Computed values

Measurements on KSeCN (P21/c) find a highest zone-centre phonon of 2074 cm⁻¹ (powder, Raman).
Task: estimate the r²SCAN+rVV10 result for KSeCN [No. 2] (remark: without LO-TO splitting).
Answer: maximum zone-center phonon frequency (no LO-TO splitting) 2114 1/cm

Task: estimate the r2SCAN result for Lu2Zr3O9 [No. 1] (remark: without LO-TO splitting).
Answer: maximum zone-center phonon frequency (no LO-TO splitting) 802 1/cm

Q: What does r²SCAN+rVV10 give for KAcO2 [No. 166] (remark: without LO-TO splitting)?
A: The maximum zone-center phonon frequency (no LO-TO splitting) is 399 1/cm.

Q: What does r2SCAN give for NaBF4 [No. 88] (remark: without LO-TO splitting)?
A: The maximum zone-center phonon frequency (no LO-TO splitting) is 1100 1/cm.

Task: estimate the r²SCAN+rVV10 result for monoclinic LiBO2 (remark: without LO-TO splitting).
Answer: maximum zone-center phonon frequency (no LO-TO splitting) 1490 1/cm

Q: What does r²SCAN+D4 give for LiGa(CN2)2 [No. 12] (remark: without LO-TO splitting)?
A: The maximum zone-center phonon frequency (no LO-TO splitting) is 2141 1/cm.

Q: What does r2SCAN give for La3AlS6 [No. 34] (remark: without LO-TO splitting)?
A: The maximum zone-center phonon frequency (no LO-TO splitting) is 472 1/cm.

Q: What does r²SCAN+rVV10 give for BaY2Se4 [No. 62] (remark: without LO-TO splitting)?
A: The maximum zone-center phonon frequency (no LO-TO splitting) is 230 1/cm.